formula  symmetry  system  functional  remark  result  measured
Sn2 Y1 Zn1  P4/mmm, #123  -  HSEsol  -  bulk modulus 72 GPa  -
tetradymite-type Sb$_{2}$SeTe$_{2}$  -  -  vdW-DF3-opt2  -  volume 30.8 Å³ per atom  volume 30.32 Å³/atom (302 K, diffraction)
Zn3InAlS6  R3m  -  r2SCAN+D3(BJ)  -  theoretical band gap 0.21 eV  -
Ga1 H5 K2  P4/mmm, #123  -  MS2  -  mean electron mass 0.42 electron masses  -
Hg4 Mg1 S1 Te4  I$\bar{4}$m2, #119  -  N12  -  elastic constant C44 17.78 GPa; Poisson's ratio (Hill average) 0.346; longitudinal speed of sound in a polycrystal 2.877 km/s; transverse speed of sound in a polycrystal 1.397 km/s; elastic Debye temperature 145.9 K  -
Ga2 In2 Se1 Te5  Cm, #8  -  PBEsol+D3(BJ)  doubtful  hole mass (harmonic mean over directions) 0.542 m_e  -
Ag2 Pd1 Pt3 S6  C2/m, #12  -  r²SCAN  doubtful  mean electron mass 0.26 electron masses  -
As2 Fe1 O1  Pmc2$_{1}$, #26  -3.6% strain along [100], no Poisson relaxation  r2SCAN+D3(BJ)  -  net moment 0.00 μB per atom  -
In2 Li2 S3 Se1  C2, #5  -  PBEsol  -  mean electron mass 0.26 electron masses  -
rock-salt MgSe  Fm$\bar{3}$m, #225  +1.8% [110]/[001] shear strain  PBEsol  -  energy relative to the unstrained cell 0.883 meV/atom; shear stress 0.777 GPa  -
Nb1 Pd1 Ta1  P4/nmm, #129  -  SG4  -  density of states within about 0.2 eV of the Fermi level 0.768 states/eV per atom  -
Cr3Si-type Nb$_{3}$Sb  -  (110) plane strained biaxially by +2.4%, remaining dimensions unchanged  PBEsol  -  density of states within about 0.2 eV of the Fermi level 0.614 states/eV per atom; energy relative to the unstrained cell 25.87 meV/atom; mean in-plane stress, positive in tension 9.064 GPa  -
Cu2 S1 Sc2 Te3  C2, #5  -  optPBE-vdW  -  volume 23.9 Å³ per atom  -
Cd1 Hg1 Se1 Te1  I2$_{1}$2$_{1}$2$_{1}$, #24  -  PBEsol  -  energy of formation -0.31 eV per atom  -
As1 B4 N1 P2  Pmm2, #25  -  B3LYP  -  theoretical band gap 1.87 eV  -
PtNi  R-3m  -  CHGNet 0.3.0 (machine-learned potential)  -  volume 13.5 Å³ per atom  -